Computed values

ZrPt5GaAl in I4mm
functional: r²SCAN
formation enthalpy: -1.0 eV per atom

ThCoSn(210) surface in No. 62
functional: RPBE
RPBE-calculated nitrogen adsorption energy ΔE_N*: -1.79 eV

Si with 39% Ge, doped with 10^19.33 cm⁻³ Ga, grown at 650 °C
functional: HSE (25% exact exchange in Si, 33% in Ge) defect energies with mass action
log₁₀ of the free-hole density n_h in cm⁻³: 19.33
supersaturation expressed as a chemical potential difference: -0.112 eV

Th2N2Te in No. 164
functional: r²SCAN
formation enthalpy: -2.0 eV per atom

BeGeCl4 in P21/m
functional: vdW-DF-cx
calculated density: 2.54 g/cc
decomposition energy (negative if stable): 57 meV per atom

Sb in a dilute Cu–Sb alloy at 360 °C and −0.8 GPa
functional: PBEsol
remark: positive pressure is hydrostatic tension
impurity–vacancy exchange barrier: 0.457 eV
solute relaxation volume Ω_rel: 10.9 Å³
ν_0: 3.22 THz

α-hafnium nitride iodide(001) surface
functional: rev-vdW-DF2
ionization energy: 5.9 eV

zinc-blende ZnS in F-43m
functional: r²SCAN
cell volume per atom: 20 A^3/atom
measured: volume 20.51 Å³/atom (diffraction)

Pt/Ni/Rh(111) at 150 °C
functional: RPBE
minimum exchange energy with the second layer: 0.44 eV

Sr2H3I in No. 164
functional: r²SCAN
cell volume per atom: 20 A^3/atom

LiLuTe2 in No. 141
functional: r2SCAN+rVV10
formation enthalpy: -1.4 eV per atom

EuPb2Bi2 in No. 164
functional: r2SCAN+rVV10
formation enthalpy: -0.4 eV per atom

Ca2Co4Al9Si5 in P-3m1
functional: r²SCAN
cell volume per atom: 17 A^3/atom

MgInCl3 in No. 62
functional: r2SCAN+rVV10
calculated E_g: 3.8 eV

TiNb3Cu2 in No. 99
functional: r²SCAN
calculated density: 7.95 g/cc
cohesive energy: 5.29 eV per atom
total density of states (TDOS) at E_F: 0.834 per eV per atom

PbMgI4 in P2/m
functional: r2SCAN+rVV10
net magnetic moment μ: 0.0 μ_B/atom

Ba2ZnAsN in P4/mmm
functional: r2SCAN+rVV10
calculated density: 5.70 g/cc
cohesive energy: 3.57 eV per atom
total density of states (TDOS) at E_F: 0.211 per eV per atom

Zr/AlN (14 ML)/GaN at −2.4% strain with In in channel plane 2
functional: our DFT code (PBE)
remark: planes in order from the GaN
mean value of the barrier height: 1.70 eV
minimum intralayer buckling δ_min of the nitride planes: 0.60 Å
2DEG depth z_2DEG: 3.73 Å
subband spacing: 1.10 eV

AgNbTe2 in No. 186
functional: r2SCAN+rVV10
cell volume per atom: 25 A^3/atom

MgBH in R-3m, (0001) surface
functional: r²SCAN
specific surface energy: 0.1 J/m^2

MoSe2 with 30% MoS2, doped with 10^19.5 cm⁻³ Nb, grown at 900 °C with anion share 1 and 10^−4 bar of hydrogen, annealed at 550 °C
functional: VASP (PBEsol with hybrid band edges)
remark: hydrogen from H2 or its compound with the anion, whichever gives it the lower chemical potential
log₁₀ of the free-hole density n_h in cm⁻³: 18.45
acceptor ionization energy: 0.156 eV
supersaturation expressed as a chemical potential difference: -0.419 eV

RhSn2(110) surface in No. 140
functional: RPBE
RPBE-calculated oxygen adsorption energy ΔE_O*: 0.90 eV
CO adsorption energy (RPBE): -0.72 eV
RPBE-calculated ΔE_ads(O) − ΔE_ads(CO): 1.61 eV

KPbBiF6 in No. 63
functional: r²SCAN
calculated density: 6.28 g/cc
decomposition energy (negative if stable): 15 meV per atom

elpasolite caesium silver bismuth bromide
functional: r2SCAN+rVV10
formation enthalpy: -1.3 eV per atom